WC run on AgLaSe2 in R-3m finished: calculated energy band gap = 1.69 eV
HSE06 run on Ta₃Cr₅ in Cmmm, uniaxial strain ∥ [010]: +3% finished: calculated energy band gap = 0.00 eV
GW (G0W0 from r²SCAN) run on monoclinic wolframite scandium niobate finished: calculated energy band gap = 5.27 eV [lab value: band gap 4.8 eV (monoclinic wolframite-type, powder, UV-vis diffuse reflectance)]
M05-2X run on ordered Al₂Se₂Te₀.₅S₀.₅ in Pmm2, biaxially strained by +3% in the (100) plane, cell otherwise fixed finished: calculated energy band gap = 5.40 eV
HSE06 run on UCu₂Si₂ in P4/nmm, biaxially strained by +3% in the (100) plane, cell otherwise fixed finished: calculated energy band gap = 0.00 eV [lab value: unstrained UCu2Si2 (I4/mmm): band gap 0 eV (a metal, no gap)]
DD-RSH-CAM run on C19H14F6N2 in P-1, at 0.5 GPa finished: calculated energy band gap = 4.51 eV
r2SCAN run on SrVF₆ in R3̄m finished: calculated energy band gap = 0.70 eV
DD-PBE0 run on RbCoC4O4 in I-4, on the lattice of CsCoC4O4 finished: calculated energy band gap = 6.75 eV
HSE06 run on BiNbO4 in Cmc21, +2% uniaxial strain along [010], other dimensions held finished: calculated energy band gap = 3.58 eV [lab value: unstrained BiNbO4 (Pnna): band gap 3.08 eV (powder, diffuse reflectance)]
rev-vdW-DF2 run on ordered Na₂Al₀.₅Ga₀.₅F₅ in C2/m, +3.6% [100]/[010] shear strain finished: calculated energy band gap = 5.79 eV
GW (G0W0 from r²SCAN) run on V₂MoO₈ in Cmm2, under biaxial strain of +1% in the (010) plane finished: calculated energy band gap = 2.08 eV
HSE06 run on ScY₂Ga₂N₅ in Imm2, keeping the ScIn₂Ga₂N₅ lattice finished: calculated energy band gap = 2.49 eV
WC run on Ne in P63/mmc finished: calculated energy band gap = 12.40 eV [lab value: Ne (solid, Fm-3m): band gap 21.58 eV]
PBEsol run on ilmenite-type manganese metagermanate in R3̄, biaxially strained by -1.5% in the (0001) plane, cell otherwise fixed finished: calculated energy band gap = 1.09 eV
HSE06 run on CoPd₂AuIn₂ in P4̄m2 finished: calculated energy band gap = 0.00 eV
r2SCAN run on ScZr₂Cu₃Al₃ in Amm2 finished: calculated energy band gap = 0.00 eV